Calculated properties

[hybrid DFT (HSE06)] ZnIn2TiO6 (R3, no. 146): calculated max. energy gap near EF = 3.994 eV, calculated energy gap between occupied and unoccupied states = 3.994 eV
[hybrid DFT (HSE06)] Ca2Ag (I4/mmm, no. 139), (100) surface plane, film 9.2 angstroms in thickness (remark: doubtful: it includes the strain energy of another functional's geometry): surface energy σ = 0.7 J/m^2
[HSE12] Ag3PS4 (Pmn2_1, no. 31), gold atom occupying a phosphorus lattice site, 1 of 4 replaced: calculated max. energy gap near EF = 1.357 eV, calculated energy gap between occupied and unoccupied states = 0.472 eV [measured: undoped Ag3PS4 (Pmn21): band gap 2.43 eV (powder, diffuse reflectance)]
[DFT (r2SCAN)] ordered Sn0.3125Ge0.125Si0.5625 (P1, no. 1), neutral silicon on the germanium site (next to 1 Ge, 1 Si and 2 Sn), cell size N_atoms = 32: mean outward relaxation of the nearest neighbours around the defect = -0.033 Å, maximum host-atom displacement = 0.039 Å
[PET-OMAD-S (machine-learned potential)] SrAuCuSi2 (I-4m2, no. 119), (100) surface plane, film 6.4 angstroms in thickness: surface energy σ = 1.0 J/m^2
[hybrid DFT (HSE06)] Ag2CuIn4 (C2/m), (001) surface, 16.2 Å film (remark: doubtful: it includes the strain energy of another functional's geometry): surface energy σ = 0.6 J/m^2
[WC] MgSc2MoO6 (R3, no. 146), neutral scandium interstitial, cell size N_atoms = 40: total magnetic moment per cell = 9 μB, largest atomic spin magnetic moment = 1.954 μB
[hybrid DFT (HSE06)] W4Ni3 (Cm) (remark: doubtful: it includes the strain energy of another functional's geometry): formation enthalpy = 0.4 eV per atom